Computed values

At the r2SCAN level, BaLuIO6 (space group P312) shows an enthalpy of formation of -2.1 eV/atom.
At the r²SCAN+rVV10 level, TeO₂ (space group P-1) shows a m* of holes at 5° from the normal to (001) of 1.6 m₀, a hole effective mass at 7° from the b axis of 2.9 m₀ and an effective mass of holes at 14° to the a-axis of 7.6 m₀.
At the r2SCAN level, MnMg₈ (space group I4/mmm) shows an interband imaginary permittivity ε″ at 0.5 eV of 118, an interband imaginary permittivity ε″ at 0.75 eV of 86, an interband imaginary permittivity ε″ at 1 eV of 53, an interband imaginary permittivity ε″ at 1.25 eV of 32, an interband imaginary permittivity ε″ at 1.5 eV of 27 and an interband imaginary permittivity ε″ at 2 eV of 13.
At the r2SCAN level, orthorhombic ZnSb (space group Pbca) shows a ratio of bulk to shear moduli (K/G) of 1.58, a speed of longitudinal sound waves of 4.01 km/s, a shear wave velocity of 2.35 km/s, an average sound speed v_avg of 2.61 km/s, a Debye temperature of 267 K and a minimum lattice thermal conductivity of 0.58 W/mK. Experimentally, it has a longitudinal speed of sound of 3.912 km/s (300 K, Hill average of the ultrasonic elastic constants of Balazyuk et al.), a transverse speed of sound of 2.25 km/s (at room temperature, from ultrasonic elastic constants), a mean speed of sound of 2.462 km/s (polycrystal, 295 K, Debye average of ultrasonic speeds) and a Debye temperature of 225 K (orthorhombic, 80 K).
According to r2SCAN, Cu₂NaAsSe₄ (space group I-42m) has a Cu quadrupolar coupling magnitude of 3.67 MHz, a highest pure quadrupole resonance frequency of copper of 1.83 MHz, a main component V_zz of the EFG tensor at As of 1.27 ×10²¹ V/m², an As-site field-gradient asymmetry parameter of 0.00, an As quadrupolar coupling magnitude of 9.57 MHz and a highest pure quadrupole resonance frequency of arsenic of 4.78 MHz.
At the r²SCAN+rVV10 shifted to the HSE06 gap level, Cs2PaCl2F4 (space group C2/m) shows a threshold energy for direct absorption of 1 per micrometer of 4.82 eV, a calculated absorption edge offset above E_g of 1.23 eV, a threshold energy for direct absorption of 10 per micrometer of 8.16 eV, a direct absorption coefficient at 589 nm of 0.00 per μm and a photovoltaic efficiency limit of a 0.5 μm film from direct optical transitions of 0.1 %.
According to r2SCAN, NiMn₄Ta₅ (space group P4/mmm) has a calculated band-gap energy of 0.0 eV.
At the r2SCAN level, SnPt₂CaSb (space group P2₁/m) shows a hyperbolic bandwidth of 0.00 eV and a mean ε2 over 800–2500 nm (interband only, no Drude term) of 27.
At the r2SCAN level, NbTa₃ (space group Fm-3m) shows an unscreened Drude plasma frequency ħω_p of 8.83 eV, a lowest plasmon energy ħω_pl of 22.01 eV, a plasmonic quality factor −ε_1/ε_2 at 633 nm of 0.43, a solar absorptance of an opaque sample of 32 %, a visible transmittance T_vis at a film thickness of 10 nm of 40 % and a mean ε2 over 800–2500 nm (interband only, no Drude term) of 6.2.
At the r2SCAN level, MgHf3Co4 (space group R-3m) shows an interband imaginary permittivity ε″ at 3 eV of 17 and an interband imaginary permittivity ε″ at 5 eV of 12.
According to r²SCAN+rVV10, Sc2Te3 (space group Immm) has a nearest-neighbour bond length d(Sc–Te) of 2.90 angstrom.
At the r²SCAN+rVV10 level, BiLa₃Rb₄S₈ (space group R-3m) shows a DOS-weighted average of E − E_VBM over occupied Bi 6s states of -9.35 eV, a number of 6p electrons per bismuth atom in filled states of 2.1, a number of 3p electrons per sulfur atom in filled states of 4.9 and a DOS-weighted average of E − E_VBM over occupied S 3p states of -1.14 eV.